## Co2Ni3Pt5Cu6 (space group P1, No. 1), P1-type order, 62% pairs of dissimilar atoms
BEEF-vdW results
net moment: 0.38 μB per atom

## Au3BiS4 (space group C2/m, No. 12)
MS-B86bl results
density of states within about 0.2 eV of the Fermi level: 0.164 states/eV per atom

## orthorhombic lead(II) zirconate, +1% isotropic strain within the (001) plane
hybrid DFT (HSE06) results
lattice constant a: 5.977 Å
lattice constant b: 11.91 Å
lattice constant c: 8.158 Å
density: 7.924 g/cm³
mean distance to the nearest neighbour: 2.137 Å
shortest distance from Zr to its first shell of neighbours: 2.032 Å
experimental value: PbZrO3 (Pbam): a = 5.884, b = 11.787, c = 8.231 Å (100 K, diffraction, on the paper's own axes); unstrained PbZrO3 (Pbam): density 8.3 g/cm³

## C14H12O8S4 (space group P-1), -1% biaxial strain in the (001) plane
HSE06+D3 results
calculated smallest direct gap: 1.677 eV

## Mo2TiVSe8 (space group Pmm2, No. 25)
rVV10 results
calculated band gap: 0.00 eV

## Pd6CoIn2 (space group C2/m, No. 12)
PET-OMat-S (machine-learned potential) results
lowest optical phonon at the zone centre (negative if imaginary): 50.59 cm⁻¹

## C10H15N3O8 (space group P1, No. 1)
rev-vdW-DF2 results
remark: doubtful
hole mass (harmonic mean over directions): 3.317 m_e

## Pb2LaTaO6 (space group R-3, No. 148)
HLE17 results
calculated smallest direct gap: 2.725 eV

## YCu2Sb (space group P63/mmc)
PET-OMat-S (machine-learned potential) results
elastic constant C44: 41.91 GPa
Poisson's ratio (Hill average): 0.330
longitudinal speed of sound in a polycrystal: 4.125 km/s
transverse speed of sound in a polycrystal: 2.077 km/s
elastic Debye temperature: 259.7 K

## Cu3AgCd2Si2S4Te4 (space group C2)
DFT-PBEsol results
calculated band gap: 0.27 eV

## Ga2BN3 (space group Imm2, No. 44), at 10 GPa
hybrid DFT (HSE06) results
calculated smallest direct gap: 4.386 eV
hole mass (harmonic mean over directions): 0.510 m_e

## AgCuS2 (space group P21/c, No. 14)
hybrid DFT (HSE06) results
calculated band gap: 0.00 eV

## ZnMoN2 (space group P3m1, No. 156)
LAK results
remark: doubtful: it includes the strain energy of another functional's geometry
energy relative to the P63/mmc order: 469.0 meV/atom

## TiMnIrPt (space group Pmmm, No. 47)
DFT (r2SCAN) results
density of states within about 0.2 eV of the Fermi level: 0.419 states/eV per atom
mean Fermi velocity: 4.445 10⁵ m/s
spin polarisation near the Fermi level: -62.94 %
largest spin moment on one atom: 3.875 μB

## BaBiCuTe3 (space group Cmcm), on the lattice of BaYCuTe3
DFT-PBEsol results
calculated band gap: 0.86 eV

## NbMoIr6 (space group P-6m2, No. 187), +2.4% strain along [1-100], no Poisson relaxation
revTPSS results
remark: doubtful: the average over energy may be far from the value at the Fermi level itself, and can even change the other way
density of states within about 0.2 eV of the Fermi level: 0.501 states/eV per atom